Crystal & Space group & Functional & Mean atomic volume [Å³ per atom] & measured \\
\hline
monoclinic C16H12O2S2 & P21/c & r2SCAN+rVV10 & 10.1 & volume = 10.63 Å³/atom (298 K, diffraction) \\
triclinic CuVP2S6 & P1 & r2SCAN+rVV10 & 19.9 & - \\
hexagonal lanthanum rhodium arsenide LaRh6As4 & P-6m2 & r2SCAN meta-GGA & 15.9 & - \\
tetragonal Ca-Pd-Au compound CaPd5Au2 & I4/mmm & r2SCAN meta-GGA & 16.4 & - \\